Calculated properties

* AuPTe (Cm), [010] axis strained uniaxially by -2.4%: DFT (PBEsol) unit-cell parameter a 7.342 Å, cell length b 3.800 Å, unit cell dimension c 4.656 Å, D<sub>calc</sub> 9.090 g/cm^3, nearest-neighbor distance averaged over all atoms 2.474 Å, min. Au–1NN distance 2.437 Å
* ordered Zr<sub>0.8</sub>Ti<sub>0.2</sub>Zn (P4/mmm): r2SCAN meta-GGA unit-cell parameter a 3.278 Å, unit cell dimension c 16.50 Å, D<sub>calc</sub> 6.930 g/cm^3, nearest-neighbor distance averaged over all atoms 2.825 Å
* GdCdAsO (P4/nmm), -2.4% biaxial strain in the (001) plane: DFT (PBEsol) unit-cell parameter a 3.982 Å, unit cell dimension c 9.168 Å, D<sub>calc</sub> 8.238 g/cm^3, nearest-neighbor distance averaged over all atoms 2.508 Å, min. Gd–1NN distance 2.280 Å, maximum first-shell bond length around gadolinium 2.280 Å
* InGeTe3 (P21/m): DFT (PBEsol) unit-cell parameter a 5.587 Å, cell length b 4.245 Å, unit cell dimension c 12.63 Å, D<sub>calc</sub> 6.339 g/cm^3, nearest-neighbor distance averaged over all atoms 2.801 Å, interaxial angle β in the conventional cell 94.16 degrees
* WTeO<sub>6</sub> (R-3): r2SCAN meta-GGA unit-cell parameter a 5.062 Å, unit cell dimension c 13.13 Å, D<sub>calc</sub> 6.967 g/cm^3, nearest-neighbor distance averaged over all atoms 1.901 Å
* NiCu<sub>2</sub> (C2/m), under 16 GPa: r2SCAN meta-GGA unit-cell parameter a 8.081 Å, cell length b 2.446 Å, unit cell dimension c 6.881 Å, D<sub>calc</sub> 10.02 g/cm^3, nearest-neighbor distance averaged over all atoms 2.413 Å, average distance from the Cu site to the atoms in its nearest-neighbour shell 2.483 Å
* TiNbGe2Si2 (C2): r2SCAN meta-GGA unit-cell parameter a 4.899 Å, cell length b 8.514 Å, unit cell dimension c 4.993 Å, D<sub>calc</sub> 6.255 g/cm^3, nearest-neighbor distance averaged over all atoms 2.581 Å, interaxial angle β in the conventional cell 119.3 degrees
* ScAgV<sub>2</sub>O<sub>7</sub> (C2), [100] axis strained uniaxially by -0.8%: HSE06 hybrid DFT unit-cell parameter a 7.264 Å, cell length b 8.685 Å, unit cell dimension c 4.959 Å, D<sub>calc</sub> 4.005 g/cm^3, nearest-neighbor distance averaged over all atoms 1.788 Å, min. Ag–1NN distance 2.356 Å
* Hg<sub>4</sub>ZnSeTe<sub>4</sub> (R3m): r2SCAN meta-GGA unit-cell parameter a 4.532 Å, unit cell dimension c 55.56 Å, D<sub>calc</sub> 7.343 g/cm^3, nearest-neighbor distance averaged over all atoms 2.737 Å, min. Hg–1NN distance 2.670 Å, maximum first-shell bond length around mercury 2.843 Å
* BaAu<sub>2</sub>AlSn (P4/nmm): r2SCAN meta-GGA unit-cell parameter a 4.792 Å, unit cell dimension c 10.68 Å, D<sub>calc</sub> 9.170 g/cm^3, nearest-neighbor distance averaged over all atoms 2.842 Å, min. Au–1NN distance 2.556 Å, maximum first-shell bond length around gold 2.938 Å
* Cd5S2Se3 (I4/mmm), -1.2% uniaxial strain along [001]: r2SCAN meta-GGA unit-cell parameter a 3.980 Å, unit cell dimension c 27.62 Å, D<sub>calc</sub> 6.551 g/cm^3, nearest-neighbor distance averaged over all atoms 2.714 Å, min. Cd–1NN distance 2.636 Å, maximum first-shell bond length around cadmium 2.860 Å
* Ga<sub>3</sub>AlBSb<sub>5</sub> (R3m), ε<sub>biax</sub> = +1% in the (0001) plane: r2SCAN meta-GGA unit-cell parameter a 4.267 Å, unit cell dimension c 51.88 Å, D<sub>calc</sub> 5.212 g/cm^3, nearest-neighbor distance averaged over all atoms 2.557 Å, min. Ga–1NN distance 2.630 Å, maximum first-shell bond length around gallium 2.647 Å
* Ti<sub>3</sub>Si<sub>5</sub>Ge (C2), [100] axis strained uniaxially by -1.5%: r2SCAN meta-GGA unit-cell parameter a 4.670 Å, cell length b 8.237 Å, unit cell dimension c 6.607 Å, D<sub>calc</sub> 4.661 g/cm^3, nearest-neighbor distance averaged over all atoms 2.564 Å, min. Si–1NN distance 2.539 Å
* L12 Ni<sub>3</sub>In: r2SCAN meta-GGA unit-cell parameter a 3.699 Å, D<sub>calc</sub> 9.546 g/cm^3, nearest-neighbor distance averaged over all atoms 2.615 Å, min. Ni–1NN distance 2.615 Å, maximum first-shell bond length around nickel 2.615 Å; vs measured: a = 3.75 Å (powder)
* C<sub>6</sub>Al<sub>2</sub>Cl<sub>10</sub>N<sub>2</sub>S<sub>4</sub> (P-1), under 1 GPa: HSE06+D3 unit-cell parameter a 6.903 Å, cell length b 7.135 Å, unit cell dimension c 11.30 Å, D<sub>calc</sub> 2.084 g/cm^3, nearest-neighbor distance averaged over all atoms 1.754 Å, min. Cl–1NN distance 1.675 Å; vs measured: C6Al2Cl10N2S4 (P-1): a = 7.202, b = 7.229, c = 11.284 Å (293 K, X-ray diffraction, on the paper's own axes)
* SnWO<sub>5</sub> (C2), [010] axis strained uniaxially by +1%: r2SCAN meta-GGA unit-cell parameter a 12.71 Å, cell length b 4.893 Å, unit cell dimension c 5.539 Å, D<sub>calc</sub> 7.576 g/cm^3, nearest-neighbor distance averaged over all atoms 1.902 Å, min. W–1NN distance 1.777 Å